crystal & symmetry & system & method & average volume per atom [Å3/atom] & measured \\
\hline
C$_2$GeZnZr$_4$ & P$\bar{6}$m2 & uniaxially strained by +2.4% along [11$\bar{2}$0] & SevenNet-0 (machine-learned potential) & 17.2 & - \\
MoN$_2$V & P3m1 & P3m1 ordering, 12% unlike pairs & PET-MAD-S 1.6 (machine-learned potential) & 9.3 & - \\
MnTe$_2$Zn & R$\bar{3}$m & uniaxially strained by +2.4% along [0001] & DFT (PBEsol) & 22.2 & - \\
zinc sulfate & Pnma & - & MACE-MPA-0 (machine-learned potential) & 12.1 & volume 11.48 Å³/atom (diffraction) \\